Computed values

compound & symmetry & system & theory & remark & result & experiment \\
\hline
Cs2SrCl4 & I4/mmm, no. 139 & on the lattice of Cs2CaCl4 & PBEsol & - & theoretical direct gap E_g,dir 5.180 eV & - \\
Ag2InGaO4 & Pnnm & - & B1WC & - & theoretical direct gap E_g,dir 1.709 eV & - \\
SiC & Imm2, no. 44 & at 15 GPa & PBEsol & doubtful: the gap is so narrow that the bands may be crossed or inverted & theoretical direct gap E_g,dir 1.399 eV & SiC (cubic, F-43m) at ambient pressure: smallest direct gap = 6.0 eV (300 K) \\
MgZn3S2Te2 & Amm2, no. 38 & - & PBEsol+D3(BJ) & - & theoretical direct gap E_g,dir 0.955 eV & - \\
CdZn2In2O6 & R3m, no. 160 & at 10 GPa & r2SCAN & - & theoretical direct gap E_g,dir 0.907 eV & - \\
ferroelectric LiTaO3 & R3c, no. 161 & -1.6% biaxial strain in the (10-10) plane & r2SCAN+D3(BJ) & - & theoretical direct gap E_g,dir 4.421 eV & unstrained LiTaO3 (R3c): smallest direct gap = 4.9 eV (298 K) \\
beta-Cu2HgI4 & - & +3% uniaxial strain along [001] & PBEsol+D3(BJ) & - & theoretical direct gap E_g,dir 0.666 eV & Cu2HgI4 (I-42m): band gap = 1.96 eV (film, optical measurement) \\
Sb4S5 & P21, no. 4 & at 2 GPa & optB86b-vdW & - & theoretical direct gap E_g,dir 1.261 eV & - \\
NaO & P42/mnm, no. 136 & - & DD-RSH-CAM & - & theoretical direct gap E_g,dir 7.008 eV; 50th-percentile optical transition energy 13.47 eV & - \\
InGa3N4 & Pm, no. 6 & - & HSE06 & - & theoretical direct gap E_g,dir 2.188 eV & InGa3N4 (alloy, P63mc): band gap = 2.55 eV (film, 105 nm, 295 K, optical transmission) \\
CuCd2InSe4 & Cm & +2% biaxial strain in the (010) plane & SOGGA11-X & - & theoretical direct gap E_g,dir 2.324 eV & unstrained CuCd2InSe4 (alloy, F-43m): band gap = 1.05 eV \\
SiCN2 & Pmn21, no. 31 & +2% biaxial strain in the (001) plane & optB88-vdW & - & theoretical direct gap E_g,dir 2.038 eV & - \\
SrZnO2 & Cmcm, no. 63 & - & HSE06 & - & theoretical direct gap E_g,dir 3.722 eV & SrZnO2 (Pnma): band gap = 3.95 eV (nanostructure, optical absorption edge) \\
LuTaO4 & P2/c & +0.8% uniaxial strain along [010] & optB88-vdW & - & theoretical direct gap E_g,dir 4.424 eV & - \\
Ge3SiC4 & P-6m2 & - & r2SCAN+rVV10 & - & theoretical direct gap E_g,dir 1.705 eV & - \\
Sr2H4SeS3 & Cm, no. 8 & - & evGW0@PBEsol & - & theoretical direct gap E_g,dir 5.462 eV & - \\